Simulation summary

In experiments on Ga0.6In0.4As (alloy, F-43m), the band gap is 0.9 eV (polycrystal, direct, n-type, extrapolated to 0 K, optical absorption). According to PBE+D3, monoclinic Ga3In2As5 (space group C2) (-3.6% strain along [100], no Poisson relaxation) has a calculated band gap of 0.00 eV.

According to DFT (PBEsol), rhombohedral Al3Ga4PAs6 (space group R3m) (at 1.5 GPa) has a calculated band gap of 0.86 eV.

In experiments on MoAl2 (phase not stated), the band gap is 0 eV (metallic, no gap). According to DFT (PBEsol), cubic MoAl2 (space group Fm-3m) has a calculated band gap of 0.00 eV.

When Si (P63/mmc) is measured, the band gap is 1.2 eV (4-layer polytype, optical transmission). According to HSE06 hybrid DFT, hexagonal diamond Si (space group P63/mmc) has a calculated band gap of 1.33 eV.

At the DFT-LDA level, Pb3SnF10 (space group Pmmm) shows a calculated band gap of 2.16 eV.

According to HSEsol, AlB2As3 (space group P-3m1) has a calculated band gap of 0.00 eV.

At the r2SCAN meta-GGA level, tetragonal ScCsRb2F6 (space group I4/m) (biaxially strained by +1.2% in the (110) plane) shows a calculated band gap of 6.73 eV.

According to HSE06@PBE, tetragonal Nb2TaK3O9 (space group P4/mmm) has a calculated band gap of 3.44 eV.

As measured, Pb2Cs2Br3I3 (alloy, Pnma) has a band gap of 2.17 eV (film, 295 K, optical absorption). According to r2SCAN meta-GGA, orthorhombic Pb2Cs2Br3I3 (space group Pmmm) has a calculated band gap of 1.64 eV.

According to DFT-LDA, Zr2Ni2Ge3Si (space group Pm) (+3.6% shear strain between [100] and [010]) has a calculated band gap of 0.00 eV.

At the DFT-LDA level, rhombohedral AlGa2ScO6 (space group R3) shows a calculated band gap of 3.98 eV.

As measured, InNaS2 (R-3m) has a band gap of 2.3 eV. At the HSE06@PBE level, rhombohedral InNaS2 (space group R-3m) shows a calculated band gap of 2.79 eV.

According to DFT (PBE), orthorhombic Ti8CN3 (space group C222) (biaxially strained by +3% in the (001) plane) has a calculated band gap of 0.00 eV.

At the rev-vdW-DF2 level, PtMoTe4 (space group P-6m2) (+1% biaxial strain in the (0001) plane) shows a calculated band gap of 0.00 eV.

At the DFT (PBEsol) level, monoclinic Cr2F5 (space group C2/c) shows a calculated band gap of 0.30 eV.

At the DFT (PBE) level, InAl2GaPAs3 (space group Pm) shows a calculated band gap of 0.80 eV.

According to GW (G₀W₀@PBE), InAlAsP (space group Pmm2) (+1% uniaxial strain along [100]) has a calculated band gap of 1.53 eV.

Experimentally, unstrained MgTe (β, wurtzite, P63mc) has a band gap of 3.49 eV (direct). At the HSE06@PBE level, wurtzite MgTe (space group P63mc) (+2.4% biaxial strain in (11-20), no Poisson relaxation) shows a calculated band gap of 2.84 eV.

At the HSE06@PBE level, Mg3Cd2Zn3O8 (space group P3m1) (+3% uniaxial strain along [1-100]) shows a calculated band gap of 2.14 eV.

According to HSE06@PBE, monoclinic Cd4Se3Te (space group Cm) ([010]–[100] shear strain: +2.25%) has a calculated band gap of 1.04 eV.

At the DFT (PBEsol) level, monoclinic TiZr2Pb3O9 (space group Cm) (+1.5% strain applied along the [001] axis) shows a calculated band gap of 2.67 eV.

According to DFT (PBEsol), monoclinic SnGe2N4 (space group P21/m) (biaxially strained by -0.5% in the (100) plane) has a calculated band gap of 1.18 eV.

At the DFT (PBE) level, trigonal GaCaSiH (space group P3m1) shows a calculated band gap of 0.29 eV.

At the DFT (PBE) level, Sn2ScTaO6 (space group P4/mmm) shows a calculated band gap of 1.61 eV.